DFT results

## tetragonal potassium copper fluoride in I4/mcm
r2SCAN-L results
μ_spin(Cu): 0.68 Bohr magnetons
lab value: ordered moment = 0.54 μB (tetragonal D4h^18, for Cu, 4.2 K)

## cubic LaFe₄Sb₁₂ in Im3̄
BLYP results
elastic tensor component C33: 150 GPa
elastic tensor component C44: 40.9 GPa
elastic tensor component C66: 40.9 GPa

## Be₃Al₂Si₆O₁₈ beryl
r2SCAN results
lattice constant a: 9.216 Å
lab value: a = 9.212, c = 9.187 Å (beryl)

## alpha-cadmium phosphide in P4₂/nmc
LAK results
calculated VBM–CBM gap: 0.60 eV
lab value: band gap = 0.55 eV (bulk)

## YbPO4 in I41/amd
vdW-DF2 results
μ_spin(Yb): 0.81 Bohr magnetons

## trigonal SrBi₂O₆ in P3̄1m
r2SCAN+rVV10 results
volume: 15.8 A^3/atom
lab value: volume = 15.77 Å³/atom (diffraction)

## orthorhombic PbFeO(BO₃) in Pnma
BEEF-vdW, Reuss's bound, as under hydrostatic pressure results
B0: 34 GPa

## monoclinic manganese phosphorus trisulfide (MnPS₃) in C2/m
LAK results
remark: in its own antiferromagnetic order
magnetic moment: 0.00 Bohr magnetons per atom

## MgCr2O4 in Cmcm
r2SCAN+D3 results
enthalpy of formation: -2.58 eV per atom
lab value: MgCr2O4 (Fd-3m): formation enthalpy = -2.641 eV/atom (298 K)

## topaz-OH (Al₂SiO₄(OH)₂) in Pnma
r2SCAN0 results
calculated smallest direct band-gap energy Eg,dir: 9.00 eV

## wurtzite-derived beryllium silicon nitride
PBE0 results
B0: 240 GPa

## LiMgPO4 in Pnma
BLYP results
ε(0): 9.0
lab value: static permittivity = 6.4 (ceramic, microwave, sintered at 950 C for 2 h)

## full-Heusler Ni₂VSn
OFR2 results
μ_spin(V): 1.20 Bohr magnetons

## zinc-blende aluminum phosphide in F4̄3m
RPBE results
remark: of the electrons alone, at long wavelengths
refraction index: 2.82
Δn: 0.000
lab value: refractive index = 3 (zincblende, at 500 nm)

## rock-salt zirconium nitride
LAK results
enthalpy of formation: -1.78 eV per atom
lab value: formation enthalpy = -87 kcal/mol (298 K)

## magnetite (iron(II,III) oxide)
LDA results
longitudinal elastic wave velocity: 6.34 km/s
transverse sound velocity vt: 3.06 km/s
Debye temp.: 482 K
lab value: longitudinal speed of sound = 7.4 km/s (magnetite), transverse speed of sound = 3407 m/s (magnetite, inverse spinel, single crystal, isotropic average from single-crystal constants, GHz ultrasonic interferometry), Debye temperature = 334 K (300 to 800 K, effective value for Fe on tetrahedral A site only, from recoil-free fraction, Mössbauer line areas)